DFT results

Compound; Symmetry; Case; experiment; Method; Remark; Calculated energy band gap [eV]
N2TaV; #174; -; -; TPSS; -; 0.0
Se4TiZr; -; isolated sheet, under an in-plane biaxial strain of +0.8%; -; PBE; -; 0.0
Ga2InN3; #119; biaxially strained by +2% in the (001) plane, cell otherwise fixed; -; HSE06@PBE; -; 1.6
huntite-type B4LaO12Sc3; -; -; -; HSE06; -; 6.5
WPCl; P-6m2; -; -; LDA; -; 0.0
Ba2LaNbO6; C2/m; -3.6% biaxial strain in the (001) plane; -; PW91; -; 3.0
Sc3AlB2N6; Amm2; -; -; r2SCAN+rVV10; -; 0.8
BaHf2O6Sr; #123; ε_biax = -0.8% in the (110) plane; -; PBE0@PBE; -; 6.2
PbBrI; F-43m; at 4 GPa; -; HSE06; -; 2.8
Ni; Fm-3m; spins ferromagnetic; Ni (Fm-3m): band gap = 0 eV (a metal, no gap); optB88-vdW; -; 0.0
Si3Ta2Zr3; #193; -; -; revTPSS; -; 0.0
rock-salt BrK; #225; at 4 GPa; BrK (rock-salt, Fm-3m) at ambient pressure: band gap = 7.5 eV (approximate); rSCAN; -; 5.4
GaAl7N8; P3m1; -1.5% biaxial strain in the (0001) plane; -; HSE06@PBE; -; 4.8
AgBrClIn; #38; -; -; rev-vdW-DF2; -; 1.1
ReSTe3V; #156; at 3 GPa; -; LDA; -; 0.0
NbWO4; Pmn21; -; -; revPBE; -; 0.0
Li2PCl5; I4/m; -; -; HSE06@PBE; -; 1.0
Ru4GeSi3; R3; on the lattice of Co4GeSi3; -; LDA; doubtful: the gap is so narrow that the bands may be crossed or inverted; 0.1
Mo2S3Se5W2; #6; ε_biax = -2.4% in the (001) plane; -; HSE06@PBE; -; 1.3
N2SiZn; #187; -; -; PBEsol; -; 0.0
ClIn; #63; -2.4% axial strain in the [010] direction; -; HSE06@PBE; -; 1.2
C2TiW; #25; -; -; r2SCAN; -; 0.0
S2Se4Sn3; #12; 56% unlike-species pairs, C2/m ordering; -; HSE06@PBE; -; 1.2
HfO4Ta; #166; -0.5% axial strain in the [0001] direction; -; PBEsol; -; 0.0
Sc3AlN4; R-3m; -; -; r2SCAN; -; 0.6
CoFe4; #69; ε_biax = +2% in the (001) plane; -; PBEsol; -; 0.0
Mg3MnO4; #12; uniaxial [001] strain of +1.5%, laterally clamped; -; PBEsol; -; 1.4
ilmenite NaSbO3; R-3; +1.2% biaxial strain in the (0001) plane; unstrained NaSbO3 (ilmenite, R-3): band gap = 3.6 eV; SCAN; -; 2.9
HfO8Zr3; #139; -; -; HSEsol; -; 4.9
O2Ti; #152; -; O2Ti (anatase, I41/amd): band gap = 3.25 eV; LDA; -; 3.5
CoMnNiPt; #47; biaxially strained by -2.25% in the (100) plane, cell otherwise fixed; -; PBEsol; -; 0.0
Ba2ZrTiO6; P4/mmm; -; Ba2ZrTiO6 (alloy, Pm-3m): band gap = 3.3 eV (diffuse reflectance); PBE; -; 2.2